Calculated properties

Q: What does rSCAN give for Sn<sub>3</sub>O<sub>4</sub> (P2<sub>1</sub>/c) (ε<sub>biax</sub> = +3.6% in the (100) plane, all other strains zero)?
A: The calculated VBM–CBM gap is 2.44 eV.
Experimentally, Sn3O4 (P21/c) has a band gap of 2.61 eV (nanostructure, diffuse reflectance).

Q: What does HSE give for BaCaN<sub>4</sub> (C2) (ε<sub>biax</sub> = -3% in the (001) plane)?
A: The calculated VBM–CBM gap is 0.00 eV.

Q: What does HSE12s give for In4Al2AsBi5 (P3m1) (on the lattice of In4Al2AsSb5)?
A: The calculated VBM–CBM gap is 0.00 eV.

Q: What does AM05 give for PdCuZn<sub>2</sub> (Fm-3m) (using the PdCuAl<sub>2</sub> cell parameters)?
A: The calculated VBM–CBM gap is 0.00 eV.

Q: What does GW (G₀W₀@r²SCAN) give for In<sub>2</sub>S<sub>3</sub> (Pbcn)?
A: The calculated VBM–CBM gap is 1.34 eV.
Experiment gives In2S3 (β, I41/amd) a band gap of 2.0 eV.

Q: What does HSEsol give for SrZn<sub>3</sub>Al<sub>4</sub> (P4/mmm)?
A: The calculated VBM–CBM gap is 0.00 eV.

Q: What does r²SCAN+D3(BJ) give for CsHO (Cmc2<sub>1</sub>) (ε<sub>biax</sub> = +3% in the (001) plane, all other strains zero)?
A: The calculated VBM–CBM gap is 4.37 eV.

Q: What does HSE give for Sn<sub>3</sub>GeRuP<sub>4</sub> (P1)?
A: The calculated VBM–CBM gap is 1.42 eV.

Task: estimate the PBE0 result for TiSiO<sub>4</sub> (F-43m).
Answer: calculated VBM–CBM gap 6.53 eV

Q: What does TASK give for Zn<sub>2</sub>Al<sub>3</sub>InO<sub>8</sub> (R-3m)?
A: The calculated VBM–CBM gap is 4.61 eV.

Task: estimate the LMBJ result for MgCdZnTe<sub>3</sub> (R3m).
Answer: calculated VBM–CBM gap 2.07 eV

Q: What does CAM-B3LYP give for Sr<sub>3</sub>In<sub>2</sub>As<sub>4</sub> (C2/m)?
A: The calculated VBM–CBM gap is 3.23 eV.